Simulation summary

[r2SCAN+U] beta-FeB4O7: mean atomic volume = 7.7 Å³/atom
[HSE06 hybrid DFT] Ga18Mg11S36 (P1): mean atomic volume = 23.6 Å³/atom
[r2SCAN meta-GGA] CuTe (P-3m1): mean atomic volume = 24.7 Å³/atom; vs observed: CuTe (Pmmn): volume = 21.37 Å³/atom (diffraction)
[r2SCAN+rVV10] VCuRb2Te2Se2 (Fdd2): mean atomic volume = 31.9 Å³/atom
[r2SCAN meta-GGA] ScBe3Zn3Mg6LiS14 (Pm): mean atomic volume = 17.5 Å³/atom
[r2SCAN+rVV10] Hf27Te8Se10 (I4mm), spin polarisation off: mean atomic volume = 22.5 Å³/atom
[r2SCAN+rVV10] BaSb2P (C2/m): mean atomic volume = 31.6 Å³/atom
[r2SCAN meta-GGA] Cu3O4 (P-1): mean atomic volume = 11.4 Å³/atom
[r2SCAN meta-GGA] CrTa3C4 (Pm-3m): mean atomic volume = 10.8 Å³/atom
[r2SCAN meta-GGA] InNi (Cmcm): mean atomic volume = 15.8 Å³/atom
[r2SCANh] Sr2YTaO6 (Fm-3m): mean atomic volume = 14.4 Å³/atom; vs observed: Sr2YTaO6 (P21/c): volume = 14.04 Å³/atom (293 K, diffraction)
[r2SCAN+D4] Bi2Au4Sb3 (P63/mmc): mean atomic volume = 24.8 Å³/atom
[r2SCAN meta-GGA] Co14Mn4V (P-1): mean atomic volume = 11.5 Å³/atom
[r2SCAN meta-GGA] Co5Ni3Te16 (P2/m): mean atomic volume = 22.7 Å³/atom
[r2SCAN meta-GGA] Ni8Tb3CsAs8 (P4/mmm): mean atomic volume = 17.7 Å³/atom
[r2SCAN meta-GGA] Co8Ge13Te11 (P1): mean atomic volume = 20.6 Å³/atom
[r2SCAN meta-GGA] KZr10O2N9 (P-3m1), no spin: mean atomic volume = 12.4 Å³/atom
[r2SCAN meta-GGA] CuNi2Sb2 (P-6m2): mean atomic volume = 16.4 Å³/atom
[HSE06 hybrid DFT] La2NH3 (I-42d): mean atomic volume = 16.0 Å³/atom
[r2SCAN+rVV10] Sn2Ca2SeS3 (I4/mmm): mean atomic volume = 24.3 Å³/atom
[r2SCAN meta-GGA] Hf2Pb2BaS7 (Cmc21): mean atomic volume = 25.5 Å³/atom
[r2SCAN meta-GGA] KNbO3 (P-1): mean atomic volume = 16.2 Å³/atom; vs observed: KNbO3 (P4mm): volume = 12.98 Å³/atom (diffraction)
[r2SCAN meta-GGA] MgInGaF6 (Pnma): mean atomic volume = 14.9 Å³/atom
[r2SCAN meta-GGA] Ti2BaO5 (Pnma): mean atomic volume = 14.1 Å³/atom; vs observed: Ti2BaO5 (C2): volume = 12.70 Å³/atom (293 K, diffraction)
[r2SCAN+U] dolomite-type MnSnB2O6: mean atomic volume = 10.1 Å³/atom; vs observed: volume = 10.15 Å³/atom (diffraction)
[HSE06 hybrid DFT] Hf2GeTeS4 (P3m1): mean atomic volume = 28.3 Å³/atom
[r2SCAN meta-GGA] ZrCu2Se3 (C2/m): mean atomic volume = 21.2 Å³/atom
[r2SCAN+rVV10] BiCu2Na4Rb6Sb3 (R-3m): mean atomic volume = 32.8 Å³/atom
[r2SCAN meta-GGA] NbTaNaKO6 (P42mc): mean atomic volume = 12.6 Å³/atom
[r2SCAN meta-GGA] Os2BaP2 (I4/mmm): mean atomic volume = 20.2 Å³/atom
[r2SCAN meta-GGA] Ti2FeSi2 (C2/m): mean atomic volume = 13.9 Å³/atom
[HSE06+D3] BAs (P63mc): mean atomic volume = 13.2 Å³/atom; vs observed: BAs (F-43m): volume = 13.63 Å³/atom (diffraction)